First-principles data

With r²SCAN+D4, we obtain for tetragonal CsAuI₃ perovskite in #139 a formation energy of -0.82 eV per atom.
With PBE, we obtain for Tl₂Cu₂SnS₄ in #72 a formation energy of -0.32 eV per atom.
Calculations on chalcopyrite CdSiAs2 in I-42d with rev-vdW-DF2 yield a formation energy of -0.11 eV per atom. Experimentally, it has a formation enthalpy of -74.5 kJ/mol.
With PBEsol, we obtain for SiB₆ in #221 a formation energy of 0.47 eV per atom. Measurements on SiB6 (phase not stated) find a formation enthalpy of -122 kJ/mol, or -0.181 eV/atom.
With r2SCAN, we obtain for dolomite CaMg(CO₃)₂ in #148 a formation energy of -2.33 eV per atom. In the lab, it shows a formation enthalpy of -556 kcal/mol (298 K).
Calculations on rock-salt MnO in Fm-3m with B3LYP yield a formation energy of -1.99 eV per atom. Experiment gives MnO (Fm-3m) a formation enthalpy of -385.2 kJ/mol (powder, tabulated thermochemical value).
With BEEF-vdW, we obtain for α-K₂Hg₃Sn₂S₈ a formation energy of -0.52 eV per atom.
Calculations on cubic CsSnCl₃ with r²SCAN+D3 yield a formation energy of -1.69 eV per atom.
With r²SCANh, we obtain for beryllonite (NaBePO₄) a formation energy of -2.70 eV per atom.
Calculations on Co₂MnGe in #225 with PBE0 yield a formation energy of -0.20 eV per atom. In the lab, it shows a formation enthalpy of -126.4 kJ/mol (powder, 298 K, high-temperature direct synthesis calorimetry).
With revPBE, we obtain for α-SeO₂ a formation energy of -0.56 eV per atom. In experiments on it, the formation enthalpy is -56.4 kcal/mol, or -0.815 eV/atom (298 K).
With LDA, we obtain for CuP₂ in #14 a formation energy of -0.17 eV per atom. In the lab, CuP2 (P21/c) shows a formation enthalpy of -29 kcal/mol (298 K).
With MS2, we obtain for C15 LaPt₂ a formation energy of -1.08 eV per atom.
With BLYP, we obtain for antifluorite Mg₂Pb a formation energy of -0.18 eV per atom. In experiments on it, the formation enthalpy is -53 kJ/mol, or -0.183 eV/atom.
With r²SCAN+D4, we obtain for Na₂CdGe₂S₆ in #9 a formation energy of -0.82 eV per atom.
Calculations on delta-TaN in #225 with OFR2 yield a formation energy of -0.98 eV per atom. Experimentally, TaN (phase not stated) has a formation enthalpy of -243.3 kJ/mol (298 K).